Formula; Symmetry; expt.; Method; Remark; E_form [eV/atom]
ZrSn2S6; P-3m1, no. 164; -; GGA-PBE; doubtful: it includes the strain energy of another functional's geometry; -0.76
Zr2CaBaO6; I-42m, no. 121; -; LDA; doubtful: it includes the strain energy of another functional's geometry; -3.67
Sn4AgAuPd4; Pm, no. 6; -; SevenNet-l3i5 (machine-learned potential); -; -0.38
In5PAsSb3; R3m, no. 160; -; GGA-PBEsol; -; -0.08
ordered In0.75Ga0.25P; Cmmm, no. 65; -; GGA-PBE; doubtful: it includes the strain energy of another functional's geometry; 0.03
gold(I) sulfide; Pn-3m, no. 224; -; rSCAN; doubtful: it includes the strain energy of another functional's geometry; -0.09
ordered PtGe0.25Si0.75; Pmc21, no. 26; -; rSCAN; doubtful: it includes the strain energy of another functional's geometry; -0.61
Ge8SSe3Te4; C2/m, no. 12; -; GGA-PBEsol; -; -0.16
Li3ScAs2Mo2O14; P-1; -; GGA-PBE; -; -2.01
H4FePtO4; P2/m, no. 10; -; r2SCAN+rVV10; doubtful: it includes the strain energy of another functional's geometry; -0.76
PX-phase lead titanate; -; PbTiO3 (macedonite, P4mm): formation enthalpy -1198.7 kJ/mol (298.15 K); r²SCAN; -; -2.55
Li3Ag; P63/mmc, no. 194; -; MACE-MPA-0 (machine-learned potential); -; -0.16
ordered Sn0.4Ge0.6S; C2/m, no. 12; -; PET-OMat-S (machine-learned potential); -; -0.28
WHfO4; P4/mmm, no. 123; -; GGA-PBEsol; -; -2.54
GeSb2Se4; I-4m2, no. 119; -; GGA-PBE; -; -0.16
Ca2BaPAs; P4mm, no. 99; -; r²SCAN; -; -1.23
AlInSc4N6; Cm, no. 8; -; GGA-PBEsol; -; -1.52
TaLi7Se6; R3, no. 146; -; LDA; -; -1.09
Ca2FePd2Sb4; I4/mmm; -; GGA-PBE; -; -0.57
SnSi5Ge6; P-4m2; -; PET-OMAD-S (machine-learned potential); -; 0.04
Ni8Ge3Si; Pmm2; -; GGA-PBEsol; -; -0.40
cubic LaAlO3; Pm-3m; LaAlO3 (perovskite, R-3c): formation enthalpy -1801.6 kJ/mol, or -3.7345 eV/atom (298 K); optB86b-vdW; -; -3.61
AlRuLa2O6; C2/m, no. 12; -; GGA-PBE; -; -2.64
PdSe2; Pa-3; -; RPBE; doubtful: it includes the strain energy of another functional's geometry; -0.15
yttrium tantalate; P-4m2, no. 115; YTaO4 (M' monoclinic, P2/c): formation enthalpy -2067 kJ/mol (powder, 298 K, oxide melt solution calorimetry with literature oxide enthalpies); r²SCAN; doubtful: it includes the strain energy of another functional's geometry; -3.36
Na2SeO; P63mc; -; GGA-PBEsol; -; -0.92
Hf2TiKO6; C2/m, no. 12; -; MACE-MPA-0 (machine-learned potential); -; -3.12
CuAl2-type AuPb2; -; formation enthalpy -0.0218 eV/atom (tetragonal, 298 K); MACE-MPA-0 (machine-learned potential); -; -0.08
Nb6As5P; C2, no. 5; -; GGA-PBEsol; -; -0.81
Ni2CoW; F-43m, no. 216; -; GGA-PBE; doubtful: it includes the strain energy of another functional's geometry; 0.09
Pb3Sn3Si2; P3m1, no. 156; -; GGA-PBE; -; 0.30
monoclinic titanium monoxide; -; formation enthalpy -542.6 kJ/mol (298 K, Kubaschewski thermochemical tables); WC; -; -2.72